According to HSE06@PBE, NaCl-type barium monoselenide (-0.75% biaxial strain parallel to (001)) has a theoretical band gap of 2.69 eV. When unstrained BaSe (Fm-3m) is measured, the band gap is 3.58 eV.

According to DFT (LDA), Sn2BiTaO6 (I4/m) has a theoretical density of 8.497 g/cm^3, a mean nearest-neighbour (NN) spacing of 2.113 Å, a cell parameter a of 5.777 Å, a length of lattice vector c of 8.470 Å and an average of the 4 shortest interatomic distances from the Sn site of 2.528 Å.

According to PET-OMat-S (machine-learned potential), ordered LaTa$_{0.5}$Nb$_{0.5}$N$_{2}$ (P-6m2) has a shear modulus (VRH average) of 109.8 GPa, an isotropic Young's modulus in the Voigt–Reuss–Hill (VRH) scheme of 279.5 GPa, an elastic stiffness c11 of 320.8 GPa, an elastic stiffness c12 of 108.2 GPa, an elastic stiffness c13 of 154.6 GPa and an elastic stiffness c33 of 389.6 GPa.

At the DFT-PBEsol level, Ag$_{3}$Au$_{2}$In$_{2}$Pd$_{3}$ (Pm) (Pm ordering, 29% unlike pairs) shows an electronic density of states near the Fermi level (within about 0.2 eV) of 0.346 states/eV per atom and an E$_{rel}$ (reference: Pm ordering, 67% unlike pairs) of 7.332 meV atom⁻¹.